DFT results

- trigonal Se, (11$\bar{2}$0)-plane biaxial strain: -0.8%: r²SCAN+D3(BJ) c lattice constant 4.981 Å, crystal density 4.883 g/cm³, ⟨d$_{NN}$⟩ 2.380 Å, shortest Se nearest-neighbour distance 2.380 Å, longest Se–neighbour distance in the first coordination sphere 2.382 Å, out-of-plane strain ε$_⊥$ for the (11$\bar{2}$0) orientation 1.065 %; vs experimental value: unstrained Se (hexagonal chains, P3121): density 4.81 g/cm³ (298 K); unstrained Se (hexagonal, P3121): a = 4.364, c = 4.959 Å (299 K, X-ray diffraction)
- corundum-type Ga$_2$O$_3$, (10$\bar{1}$0)-plane biaxial strain: -3.6%: r2SCAN c lattice constant 12.96 Å, crystal density 6.729 g/cm³, ⟨d$_{NN}$⟩ 1.882 Å, shortest O nearest-neighbour distance 1.871 Å, longest O–neighbour distance in the first coordination sphere 2.114 Å, out-of-plane strain ε$_⊥$ for the (10$\bar{1}$0) orientation 3.268 %; vs experimental value: unstrained Ga2O3 (alpha, R-3c): density 6.44 g/cm³; unstrained Ga2O3 (corundum, R-3c): a = 4.982, c = 13.439 Å
- Y3ScO6 (space group R-3), -2% uniaxial strain along [11-20]: r2SCAN c lattice constant 11.06 Å, crystal density 4.836 g/cm³, ⟨d$_{NN}$⟩ 2.147 Å, shortest Sc nearest-neighbour distance 2.094 Å, longest Sc–neighbour distance in the first coordination sphere 2.149 Å, mean transverse strain ε$_{trans}$ 0.642 %
- tetragonal O$_2$TeY$_2$ (space group I4/mmm, tetragonal), under uniaxial strain of +0.8% in the [100] direction: HSE06 c lattice constant 12.42 Å, crystal density 5.858 g/cm³, ⟨d$_{NN}$⟩ 2.472 Å, shortest O nearest-neighbour distance 2.229 Å, longest O–neighbour distance in the first coordination sphere 2.240 Å, mean transverse strain ε$_{trans}$ -0.168 %
- rhombohedral barium osmium bismuth oxide (Ba$_2$OsBiO$_6$) (space group R$\bar{3}$, rhombohedral), under uniaxial strain of -1.5% in the [1$\bar{1}$00] direction: HSE06 (remark: not the ground state) c lattice constant 14.77 Å, crystal density 8.387 g/cm³, ⟨d$_{NN}$⟩ 2.155 Å, shortest Ba nearest-neighbour distance 2.745 Å, longest Ba–neighbour distance in the first coordination sphere 3.127 Å
- Mn3RhAs (space group P-4m2): PBEsol (remark: doubtful) c lattice constant 5.604 Å
- hexagonal zinc molybdenum nitride (ZnMoN$_2$) (space group P6$_3$/mmc, hexagonal), (10$\bar{1}$0)-plane biaxial strain: -1.5%: HSE06 c lattice constant 10.53 Å, crystal density 8.309 g/cm³, ⟨d$_{NN}$⟩ 2.098 Å, shortest Zn nearest-neighbour distance 2.144 Å, longest Zn–neighbour distance in the first coordination sphere 2.171 Å, out-of-plane strain ε$_⊥$ for the (10$\bar{1}$0) orientation 0.947 %
- MgAg2SiTe4 (space group I-42m), -2% biaxial strain in the (100) plane: HSE06 c lattice constant 12.44 Å, crystal density 5.221 g/cm³, ⟨d$_{NN}$⟩ 2.623 Å, shortest Ag nearest-neighbour distance 2.766 Å, longest Ag–neighbour distance in the first coordination sphere 2.773 Å, out-of-plane strain ε$_⊥$ for the (100) orientation 2.564 %
- FeCo2AlC (space group P4/mmm), +1% biaxial strain in the (100) plane: r2SCAN c lattice constant 3.762 Å, crystal density 6.614 g/cm³, ⟨d$_{NN}$⟩ 2.034 Å, shortest Co nearest-neighbour distance 1.869 Å, longest Co–neighbour distance in the first coordination sphere 1.898 Å, out-of-plane strain ε$_⊥$ for the (100) orientation -0.547 %
- tetragonal magnesium indium aluminum telluride (MgInAlTe$_4$) (space group I$\bar{4}$, tetragonal), under uniaxial strain of -1% in the [100] direction: r2SCAN c lattice constant 12.38 Å, crystal density 4.694 g/cm³, ⟨d$_{NN}$⟩ 2.687 Å, shortest Te nearest-neighbour distance 2.635 Å, longest Te–neighbour distance in the first coordination sphere 2.817 Å, mean transverse strain ε$_{trans}$ 0.336 %
- tetragonal beryllium oxide (BeO) (space group P4$_2$/mnm, tetragonal), under uniaxial strain of +1.5% in the [100] direction: r2SCAN c lattice constant 2.677 Å, crystal density 2.899 g/cm³, ⟨d$_{NN}$⟩ 1.617 Å, shortest Be nearest-neighbour distance 1.617 Å, longest Be–neighbour distance in the first coordination sphere 1.680 Å, mean transverse strain ε$_{trans}$ -0.369 %; vs experimental value: unstrained BeO (beta, tetragonal, P42/mnm): density 2.69 g/cm³; unstrained BeO (tetragonal, rutile-like, P42/mnm): c = 2.74 Å (high-temperature phase, above 2050-2150 C)
- FeAuF6 (space group R-3), +0.8% biaxial strain in the (10-10) plane: HSE06 c lattice constant 14.02 Å, crystal density 5.153 g/cm³, ⟨d$_{NN}$⟩ 1.945 Å, shortest Fe nearest-neighbour distance 1.923 Å, longest Fe–neighbour distance in the first coordination sphere 1.924 Å, out-of-plane strain ε$_⊥$ for the (10$\bar{1}$0) orientation -0.294 %
- trigonal indium tin chromium fluoride (InSnCrF$_6$) (space group P3, trigonal): rVV10 (remark: doubtful) c lattice constant 4.948 Å
- Lu2C3N6 (space group R-3c), +1.6% uniaxial strain along [1-100]: r2SCAN c lattice constant 29.41 Å, crystal density 4.646 g/cm³, ⟨d$_{NN}$⟩ 1.413 Å, shortest N nearest-neighbour distance 1.221 Å, longest N–neighbour distance in the first coordination sphere 1.222 Å, mean transverse strain ε$_{trans}$ -0.522 %; vs experimental value: unstrained Lu2C3N6 (R-3c): a = 6.267, c = 29.367 Å (293 K, diffraction)
- white tin (Sn), under uniaxial strain of +0.5% in the [100] direction: r2SCAN c lattice constant 3.202 Å, crystal density 7.136 g/cm³, ⟨d$_{NN}$⟩ 3.043 Å, shortest Sn nearest-neighbour distance 3.043 Å, longest Sn–neighbour distance in the first coordination sphere 3.202 Å, mean transverse strain ε$_{trans}$ -0.151 %; vs experimental value: unstrained Sn (white, I41/amd): a = 5.831, c = 3.176 Å, density 7298 kg/m³, or 7.298 g/cm³ (293 K)
- rhombohedral Au$_3$BrSe$_3$Te (space group R3m, rhombohedral): r2SCAN (remark: doubtful) c lattice constant 11.78 Å
- tetragonal GeIn$_4$S$_3$ (space group I4/mmm, tetragonal), under uniaxial strain of +1% in the [100] direction: r2SCAN c lattice constant 11.18 Å, crystal density 5.867 g/cm³, ⟨d$_{NN}$⟩ 2.786 Å, shortest Ge nearest-neighbour distance 2.772 Å, longest Ge–neighbour distance in the first coordination sphere 2.838 Å, mean transverse strain ε$_{trans}$ -0.282 %
- tetragonal mercury zinc sulfide (Hg$_4$ZnS$_5$) (space group I$\bar{4}$m2, tetragonal), under uniaxial strain of -0.5% in the [100] direction: r2SCAN c lattice constant 29.56 Å, crystal density 6.948 g/cm³, ⟨d$_{NN}$⟩ 2.501 Å, shortest Hg nearest-neighbour distance 2.556 Å, longest Hg–neighbour distance in the first coordination sphere 2.561 Å, mean transverse strain ε$_{trans}$ 0.176 %
- K2NiF4-type Ca$_2$O$_4$Si (space group I4/mmm, tetragonal), (100)-plane biaxial strain: -1%: r2SCAN c lattice constant 11.52 Å, crystal density 3.913 g/cm³, ⟨d$_{NN}$⟩ 1.926 Å, shortest Si nearest-neighbour distance 1.765 Å, longest Si–neighbour distance in the first coordination sphere 1.797 Å, out-of-plane strain ε$_⊥$ for the (100) orientation 0.758 %; vs experimental value: unstrained Ca2O4Si (I4/mmm): a = 3.564, c = 11.66 Å (powder); unstrained Ca2O4Si (phase not stated): density 3.28 g/cm³ (293 K)
- body-centered tetragonal In, (100)-plane biaxial strain: -1.5%: r2SCAN c lattice constant 5.006 Å, crystal density 7.367 g/cm³, ⟨d$_{NN}$⟩ 3.166 Å, shortest In nearest-neighbour distance 3.166 Å, longest In–neighbour distance in the first coordination sphere 3.382 Å, out-of-plane strain ε$_⊥$ for the (100) orientation 1.535 %; vs experimental value: unstrained In (A6, I4/mmm): density 7.31 g/cm³ (298 K); unstrained In (tetragonal, I4/mmm): a = 3.25, c = 4.95 Å
- rhombohedral Hf$_2$OSe (space group R3m, rhombohedral): PBEsol (remark: doubtful) c lattice constant 19.56 Å, mean O-site bond distance (CN = 6) 2.323 Å
- trigonal HgSTe$_3$Zn$_3$ (space group P3m1, trigonal), (10$\bar{1}$0)-plane biaxial strain: +0.8%: r2SCAN c lattice constant 14.23 Å, crystal density 5.995 g/cm³, ⟨d$_{NN}$⟩ 2.566 Å, shortest S nearest-neighbour distance 2.340 Å, longest S–neighbour distance in the first coordination sphere 2.557 Å, out-of-plane strain ε$_⊥$ for the (10$\bar{1}$0) orientation -0.739 %
- 10H-ZnS (space group P63mc), -0.75% biaxial strain in the (11-20) plane: r2SCAN c lattice constant 30.90 Å, crystal density 4.170 g/cm³, ⟨d$_{NN}$⟩ 2.324 Å, shortest S nearest-neighbour distance 2.323 Å, longest S–neighbour distance in the first coordination sphere 2.331 Å, out-of-plane strain ε$_⊥$ for the (11$\bar{2}$0) orientation 0.633 %; vs experimental value: unstrained ZnS (phase not stated): density 4 g/cm³; unstrained ZnS (wurtzite 10H, P63mc): a = 3.824, c = 31.2 Å
- beta-GaSe, (10$\bar{1}$0)-plane biaxial strain: +2%: HSE06+D3 c lattice constant 16.73 Å, crystal density 4.754 g/cm³, ⟨d$_{NN}$⟩ 2.455 Å, shortest Ga nearest-neighbour distance 2.454 Å, longest Ga–neighbour distance in the first coordination sphere 2.473 Å; vs experimental value: unstrained GaSe (hexagonal layer structure, P63/mmc): c = 15.95 Å; unstrained GaSe (hexagonal, P63/mmc): density 5.03 g/cm³